DFT results

According to EAM (force field), rhombohedral Ti2CoAl (R3m, #160) (remark: doubtful: it relaxed to a cell whose proportions differ from the given one's by over 8%) has an elastic stiffness c44 of 29.52 GPa, a Poisson's ratio from the Hill-averaged bulk and shear moduli of 0.337, an aggregate compressional wave velocity V_P of 5.573 km s⁻¹, an aggregate shear-wave velocity V_S of 2.765 km s⁻¹ and a Debye temperature Θ_D from the average sound velocity of 367.5 K.

At the DFT-PBEsol level, hexagonal MgScGa (P-62m, #189) shows a bulk modulus B_0 of 70 GPa.

At the PBEsol+DMFT level, orthorhombic Pd2Ni3GeSi3(010) (Amm2, #38) (5.4 Å film) shows a largest long-lived d-shell local moment in the paramagnetic state of 0.098 μ_B, a largest instantaneous d-shell moment m_inst of 0.987 μ_B and a ratio of the quasiparticle effective mass to the band mass of 1.208.

At the DFT-r2SCAN level, cubic Fe3AuN (Pm-3m, #221) shows a volume per atom of 11.7 Å³ per atom.

According to DFT-r2SCAN, a neutral O_i center in trigonal KGeO6I (P312, #149) (27-atom cell, from the pure elements) has a formation energy E_f of 1.78 eV.

According to DFT-PBEsol, a slab cut parallel to the (010) plane of AuAsTe (about 8 Å thick (on the ordered crystal's own axes), with Bi for the outermost As) has an average nearest-neighbour interatomic distance of 2.647 Å, a thickness t measured between outermost atomic centres of 6.538 Å and a substituent–host nearest-neighbor distance in the film of 2.789 Å.

According to BEEF-vdW, a Sn_Ni center (4-fold site) in cubic CuNi5Se8 (F-43m, #216) (20% Sn) has a near-Fermi-level density of states (DOS, window half-width ≈ 0.4 eV) of 0.633 states/eV per atom.

At the DFT-HSE06 level, an Au_Cd center in tetragonal MgCdSn2As4 (I-4, #82) (1 in 8) shows a calculated max. energy gap near E_F of 0.574 eV and a calculated occupied-unoccupied gap of 0.000 eV.

At the DFT-r2SCAN level, the (101) surface of AgAlSe2 (P42/m) (17.2 Å film) shows a surface energy per unit area of 0.37 J/m².

At the DFT-r2SCAN level, Pt2Cu3 (P4/mmm) shows a formation enthalpy of -0.13 eV atom⁻¹.

According to DFT-HSE06, an In_Ge center in monoclinic Ti5GeSb2 (C2/c, #15) (1 in 4) has a substitution energy of 1.78 eV.

At the DFT-HSE06 level, the (10-10) surface of Ba2SrAu6 (P6/mmm) (14.3 Å film) (remark: doubtful: it includes the strain energy of another functional's geometry) shows a surface energy per unit area of 0.64 J/m².

According to r²SCAN+D4, the (10-10) surface of Rb2NaAs (P63/mmc) (9.3 Å film) has an electron affinity (EA) of 2.07 eV.

At the PET-MAD-S 1.6 (machine-learned potential) level, tetragonal La2Sb (I4/mmm, #139) shows a formation enthalpy of -1.06 eV atom⁻¹. In the lab, it shows a formation enthalpy of -293.8 kJ/mol, or -1.015 eV/atom (300 K, direct-reaction isoperibol calorimetry).

At the DFT-r2SCAN level, orthorhombic GdScO3 (gadolinium scandate) (Pnma, #62) shows a volume per atom of 12.5 Å³ per atom. In the lab, GdScO3 (Pnma) shows a volume of 12.47 Å³/atom (diffraction).

According to DFT-PBEsol, monoclinic Co2Os2Ga (Cm, #8) has a volume per atom of 12.3 Å³ per atom.

At the vdW-DF-C09 level, Ga substituting for In (site 1 of 3) in In6AlSb7 (I-4m2) (1 in 12) (remark: doubtful: it includes the strain energy of another functional's geometry) shows a substitution energy of -0.09 eV.

According to PET-OMat-S (machine-learned potential), an As_Sn center (site 2 of 3) in orthorhombic Ca2RhIr3Sn4 (C222, #21) (1 in 12) has a substitution energy of -0.02 eV.

At the SevenNet-l3i5 (machine-learned potential) level, a Mn_Cr center (site 2 of 2) in orthorhombic Cr2WMoC4 (Pmm2, #25) (1 in 8) shows a substitution energy of 0.32 eV.

At the DFT-PBEsol level, monoclinic Au5Sn2Sb2 (C2/m, #12) shows a lowest Γ-point phonon frequency excluding acoustic modes (imaginary reported as negative) of 22.16 cm^-1.

According to DFT-PBEsol, cubic Li8TeS3 (Pm-3m, #221) has a m_e* of 0.39 m_e.

According to DFT-r2SCAN, monoclinic Sc2Cu6Ge (C2/m, #12) has a near-Fermi-level density of states (DOS, window half-width ≈ 0.4 eV) of 0.497 states/eV per atom.

At the rVV10 level, a neutral S interstitial in Ta2W2SSe7 (P3m1) (36-atom cell) shows a near-Fermi-level density of states (DOS, window half-width ≈ 0.4 eV) of 0.398 states/eV per atom.

At the DFT (LDA) level, the (010) surface of MoBiO4 (Pnc2) (8.1 Å film) shows a magnetization M of 0.16 Bohr magnetons per atom.

According to mTASK, the (100) surface of Ag2ClBr (Fmm2) (5.6 Å film) has an electron affinity (EA) of 2.39 eV.

According to DFT-PBEsol, monoclinic ZrSi2O6(001) (C2/c, #15) (5.1 Å film) has an electron affinity (EA) of 3.59 eV.

According to MACE-MPA-0 (machine-learned potential), orthorhombic TaWMo(100) (Fmm2, #42) (7.9 Å film) has a surface energy per unit area of 3.48 J/m².

According to MACE-MPA-0 (machine-learned potential), Se substituting for Te in BeCu2SiTe4 (I-42m) (1 in 16) has a substitution energy of -0.34 eV.

At the DFT-PBEsol level, a Mo_Fe center in hexagonal MnFe (P-6m2, #187) (1 in 18) shows a near-Fermi-level density of states (DOS, window half-width ≈ 0.4 eV) of 1.195 states/eV per atom.

According to DFT-HSE06, tetragonal CaNi4Ge6(001) (I-42m, #121) (4.4 Å film) has a workfunction of 4.42 eV.

At the DFT-PBEsol level, the (100) surface of SrMnPdAs2 (I-4m2) (4.2 Å film) shows an electron affinity (EA) of 4.46 eV.

At the HISS level, tetragonal MgZn3O4(100) (I4/mmm, #139) (10.6 Å film) shows a calculated electronic band gap of 3.62 eV. Experiment gives Mg0.25Zn0.75O (alloy, wurtzite, P63mc) a band gap of 3.8 eV (film, 300 K, optical absorption).